{"compound": "Cu2GaGe2Li3", "space_group": "R3m, no. 160", "method": "a learned potential, on a structure that the potential relaxed and DFT didn't", "MLIP-relaxed volume (no DFT relaxation) [Å3/atom]": 13.83, "ΔE_f with both energy and relaxation from an ML potential instead of DFT [eV per atom]": -0.203, "ML-potential decomposition energy (negative if stable, structure relaxed by the potential and not by DFT) [meV/atom]": 81}
{"compound": "MgNd2O4", "space_group": "Cmce, no. 64", "method": "a learned potential, on a structure that the potential relaxed and DFT didn't", "MLIP-relaxed volume (no DFT relaxation) [Å3/atom]": 12.86, "ΔE_f with both energy and relaxation from an ML potential instead of DFT [eV per atom]": -3.493, "ML-potential decomposition energy (negative if stable, structure relaxed by the potential and not by DFT) [meV/atom]": 70}
{"compound": "B12SSi", "space_group": "R3m, no. 160", "method": "a learned potential, on a structure that the potential relaxed and DFT didn't", "MLIP-relaxed volume (no DFT relaxation) [Å3/atom]": 8.82, "ΔE_f with both energy and relaxation from an ML potential instead of DFT [eV per atom]": -0.215, "ML-potential decomposition energy (negative if stable, structure relaxed by the potential and not by DFT) [meV/atom]": -63}
{"compound": "Li5OP", "space_group": "Cmcm, no. 63", "method": "a learned potential, on a structure that the potential relaxed and DFT didn't", "MLIP-relaxed volume (no DFT relaxation) [Å3/atom]": 11.26, "ΔE_f with both energy and relaxation from an ML potential instead of DFT [eV per atom]": -1.302, "ML-potential decomposition energy (negative if stable, structure relaxed by the potential and not by DFT) [meV/atom]": 57}
{"compound": "SmMgNS", "space_group": "P4/mmm", "method": "a learned potential, on a structure that the potential relaxed and DFT didn't", "MLIP-relaxed volume (no DFT relaxation) [Å3/atom]": 16.51, "ΔE_f with both energy and relaxation from an ML potential instead of DFT [eV per atom]": -1.655, "ML-potential decomposition energy (negative if stable, structure relaxed by the potential and not by DFT) [meV/atom]": 47}
{"compound": "LiAlC", "space_group": "Pnma", "method": "a learned potential, on a structure that the potential relaxed and DFT didn't", "MLIP-relaxed volume (no DFT relaxation) [Å3/atom]": 9.93, "ΔE_f with both energy and relaxation from an ML potential instead of DFT [eV per atom]": -0.276, "ML-potential decomposition energy (negative if stable, structure relaxed by the potential and not by DFT) [meV/atom]": -68}
{"compound": "Ti2NiSi2", "space_group": "P4/mbm", "method": "a learned potential, on a structure that the potential relaxed and DFT didn't", "MLIP-relaxed volume (no DFT relaxation) [Å3/atom]": 13.75, "ΔE_f with both energy and relaxation from an ML potential instead of DFT [eV per atom]": -0.698, "ML-potential decomposition energy (negative if stable, structure relaxed by the potential and not by DFT) [meV/atom]": 67}
{"compound": "Fe6NPd2", "space_group": "I4/mmm, no. 139", "method": "a learned potential, on a structure that the potential relaxed and DFT didn't", "MLIP-relaxed volume (no DFT relaxation) [Å3/atom]": 12.20, "ΔE_f with both energy and relaxation from an ML potential instead of DFT [eV per atom]": 0.074, "ML-potential decomposition energy (negative if stable, structure relaxed by the potential and not by DFT) [meV/atom]": 188}
{"compound": "Li8GdAg", "space_group": "Imma", "method": "a learned potential, on a structure that the potential relaxed and DFT didn't", "MLIP-relaxed volume (no DFT relaxation) [Å3/atom]": 20.67, "ΔE_f with both energy and relaxation from an ML potential instead of DFT [eV per atom]": 0.015, "ML-potential decomposition energy (negative if stable, structure relaxed by the potential and not by DFT) [meV/atom]": 62}
{"compound": "Hg2Mn2Ni", "space_group": "I4/mmm, no. 139", "method": "a learned potential, on a structure that the potential relaxed and DFT didn't", "MLIP-relaxed volume (no DFT relaxation) [Å3/atom]": 16.43, "ΔE_f with both energy and relaxation from an ML potential instead of DFT [eV per atom]": -0.062, "ML-potential decomposition energy (negative if stable, structure relaxed by the potential and not by DFT) [meV/atom]": 25}
{"compound": "Li5O4Sb", "space_group": "P21/m, no. 11", "method": "a learned potential, on a structure that the potential relaxed and DFT didn't", "MLIP-relaxed volume (no DFT relaxation) [Å3/atom]": 11.92, "ΔE_f with both energy and relaxation from an ML potential instead of DFT [eV per atom]": -1.955, "ML-potential decomposition energy (negative if stable, structure relaxed by the potential and not by DFT) [meV/atom]": 85}
{"compound": "FeO5RbS", "space_group": "P21, no. 4", "method": "a learned potential, on a structure that the potential relaxed and DFT didn't", "MLIP-relaxed volume (no DFT relaxation) [Å3/atom]": 16.69, "ΔE_f with both energy and relaxation from an ML potential instead of DFT [eV per atom]": -1.834, "ML-potential decomposition energy (negative if stable, structure relaxed by the potential and not by DFT) [meV/atom]": 63}
{"compound": "SrBeCrN3", "space_group": "P312", "method": "a learned potential, on a structure that the potential relaxed and DFT didn't", "MLIP-relaxed volume (no DFT relaxation) [Å3/atom]": 14.09, "ΔE_f with both energy and relaxation from an ML potential instead of DFT [eV per atom]": -0.685, "ML-potential decomposition energy (negative if stable, structure relaxed by the potential and not by DFT) [meV/atom]": 222}
{"compound": "Ce2Nb4O13", "space_group": "I4/mmm", "method": "a learned potential, on a structure that the potential relaxed and DFT didn't", "MLIP-relaxed volume (no DFT relaxation) [Å3/atom]": 12.79, "ΔE_f with both energy and relaxation from an ML potential instead of DFT [eV per atom]": -3.136, "ML-potential decomposition energy (negative if stable, structure relaxed by the potential and not by DFT) [meV/atom]": 84}
{"compound": "F6NiSr", "space_group": "Ia-3, no. 206", "experiment": "F6NiSr (R-3m): volume 12.02 Å³/atom (diffraction)", "method": "a learned potential, on a structure that the potential relaxed and DFT didn't", "MLIP-relaxed volume (no DFT relaxation) [Å3/atom]": 12.72, "ΔE_f with both energy and relaxation from an ML potential instead of DFT [eV per atom]": -2.527, "ML-potential decomposition energy (negative if stable, structure relaxed by the potential and not by DFT) [meV/atom]": 56}
{"compound": "AgCsF4", "space_group": "C2/m, no. 12", "method": "a learned potential, on a structure that the potential relaxed and DFT didn't", "MLIP-relaxed volume (no DFT relaxation) [Å3/atom]": 17.83, "ΔE_f with both energy and relaxation from an ML potential instead of DFT [eV per atom]": -1.747, "ML-potential decomposition energy (negative if stable, structure relaxed by the potential and not by DFT) [meV/atom]": 16}
{"compound": "Ba3Ho2O6", "space_group": "R-3c", "method": "a learned potential, on a structure that the potential relaxed and DFT didn't", "MLIP-relaxed volume (no DFT relaxation) [Å3/atom]": 17.52, "ΔE_f with both energy and relaxation from an ML potential instead of DFT [eV per atom]": -3.355, "ML-potential decomposition energy (negative if stable, structure relaxed by the potential and not by DFT) [meV/atom]": 20}
{"compound": "CrMnO6Tb", "space_group": "Cmcm, no. 63", "method": "a learned potential, on a structure that the potential relaxed and DFT didn't", "MLIP-relaxed volume (no DFT relaxation) [Å3/atom]": 10.83, "ΔE_f with both energy and relaxation from an ML potential instead of DFT [eV per atom]": -2.335, "ML-potential decomposition energy (negative if stable, structure relaxed by the potential and not by DFT) [meV/atom]": 124}
{"compound": "PtSc4Si4", "space_group": "C2/m, no. 12", "method": "a learned potential, on a structure that the potential relaxed and DFT didn't", "MLIP-relaxed volume (no DFT relaxation) [Å3/atom]": 17.19, "ΔE_f with both energy and relaxation from an ML potential instead of DFT [eV per atom]": -0.914, "ML-potential decomposition energy (negative if stable, structure relaxed by the potential and not by DFT) [meV/atom]": 41}
{"compound": "BeC2Na2O6", "space_group": "P-1, no. 2", "method": "a learned potential, on a structure that the potential relaxed and DFT didn't", "MLIP-relaxed volume (no DFT relaxation) [Å3/atom]": 11.22, "ΔE_f with both energy and relaxation from an ML potential instead of DFT [eV per atom]": -2.010, "ML-potential decomposition energy (negative if stable, structure relaxed by the potential and not by DFT) [meV/atom]": 49}
{"compound": "Ge3Li14O13", "space_group": "C2, no. 5", "method": "a learned potential, on a structure that the potential relaxed and DFT didn't", "MLIP-relaxed volume (no DFT relaxation) [Å3/atom]": 9.56, "ΔE_f with both energy and relaxation from an ML potential instead of DFT [eV per atom]": -2.188, "ML-potential decomposition energy (negative if stable, structure relaxed by the potential and not by DFT) [meV/atom]": 76}
{"compound": "AgInTb", "space_group": "P63/mmc, no. 194", "method": "a learned potential, on a structure that the potential relaxed and DFT didn't", "MLIP-relaxed volume (no DFT relaxation) [Å3/atom]": 22.88, "ΔE_f with both energy and relaxation from an ML potential instead of DFT [eV per atom]": -0.436, "ML-potential decomposition energy (negative if stable, structure relaxed by the potential and not by DFT) [meV/atom]": 17}
{"compound": "Bi2Mg4Ni2O11", "space_group": "P-1", "method": "a learned potential, on a structure that the potential relaxed and DFT didn't", "MLIP-relaxed volume (no DFT relaxation) [Å3/atom]": 11.46, "ΔE_f with both energy and relaxation from an ML potential instead of DFT [eV per atom]": -1.814, "ML-potential decomposition energy (negative if stable, structure relaxed by the potential and not by DFT) [meV/atom]": 107}
{"compound": "CsI3Sn", "space_group": "P21/c, no. 14", "experiment": "CsI3Sn (Pnma): volume 43.59 Å³/atom (300 K, diffraction)", "method": "a learned potential, on a structure that the potential relaxed and DFT didn't", "MLIP-relaxed volume (no DFT relaxation) [Å3/atom]": 41.39, "ΔE_f with both energy and relaxation from an ML potential instead of DFT [eV per atom]": -1.046, "ML-potential decomposition energy (negative if stable, structure relaxed by the potential and not by DFT) [meV/atom]": 24}
{"compound": "Sm6MoTe2", "space_group": "P-62m", "method": "a learned potential, on a structure that the potential relaxed and DFT didn't", "MLIP-relaxed volume (no DFT relaxation) [Å3/atom]": 28.32, "ΔE_f with both energy and relaxation from an ML potential instead of DFT [eV per atom]": -0.680, "ML-potential decomposition energy (negative if stable, structure relaxed by the potential and not by DFT) [meV/atom]": 166}
{"compound": "BSiTi", "space_group": "Cmcm, no. 63", "method": "a learned potential, on a structure that the potential relaxed and DFT didn't", "MLIP-relaxed volume (no DFT relaxation) [Å3/atom]": 11.04, "ΔE_f with both energy and relaxation from an ML potential instead of DFT [eV per atom]": -0.618, "ML-potential decomposition energy (negative if stable, structure relaxed by the potential and not by DFT) [meV/atom]": 155}
{"compound": "K4P9Ru8", "space_group": "C2/m, no. 12", "method": "a learned potential, on a structure that the potential relaxed and DFT didn't", "MLIP-relaxed volume (no DFT relaxation) [Å3/atom]": 19.31, "ΔE_f with both energy and relaxation from an ML potential instead of DFT [eV per atom]": -0.531, "ML-potential decomposition energy (negative if stable, structure relaxed by the potential and not by DFT) [meV/atom]": 65}
{"compound": "K2Nb2O15Si2V2", "space_group": "P-3m1, no. 164", "method": "a learned potential, on a structure that the potential relaxed and DFT didn't", "MLIP-relaxed volume (no DFT relaxation) [Å3/atom]": 15.67, "ΔE_f with both energy and relaxation from an ML potential instead of DFT [eV per atom]": -2.669, "ML-potential decomposition energy (negative if stable, structure relaxed by the potential and not by DFT) [meV/atom]": 102}
{"compound": "Cl2H6N2Ni", "space_group": "P2, no. 3", "method": "a learned potential, on a structure that the potential relaxed and DFT didn't", "MLIP-relaxed volume (no DFT relaxation) [Å3/atom]": 10.44, "ΔE_f with both energy and relaxation from an ML potential instead of DFT [eV per atom]": -0.540, "ML-potential decomposition energy (negative if stable, structure relaxed by the potential and not by DFT) [meV/atom]": 89}
{"compound": "CuH6KMn2", "space_group": "R32, no. 155", "method": "a learned potential, on a structure that the potential relaxed and DFT didn't", "MLIP-relaxed volume (no DFT relaxation) [Å3/atom]": 10.59, "ΔE_f with both energy and relaxation from an ML potential instead of DFT [eV per atom]": 0.114, "ML-potential decomposition energy (negative if stable, structure relaxed by the potential and not by DFT) [meV/atom]": 185}
{"compound": "AgCuS", "space_group": "Cmcm, no. 63", "experiment": "volume 18.00 Å³/atom (diffraction)", "method": "a learned potential, on a structure that the potential relaxed and DFT didn't", "MLIP-relaxed volume (no DFT relaxation) [Å3/atom]": 18.48, "ΔE_f with both energy and relaxation from an ML potential instead of DFT [eV per atom]": -0.159, "ML-potential decomposition energy (negative if stable, structure relaxed by the potential and not by DFT) [meV/atom]": 10}
{"compound": "AlNiS2", "space_group": "I-42d, no. 122", "method": "a learned potential, on a structure that the potential relaxed and DFT didn't", "MLIP-relaxed volume (no DFT relaxation) [Å3/atom]": 17.97, "ΔE_f with both energy and relaxation from an ML potential instead of DFT [eV per atom]": -0.903, "ML-potential decomposition energy (negative if stable, structure relaxed by the potential and not by DFT) [meV/atom]": 62}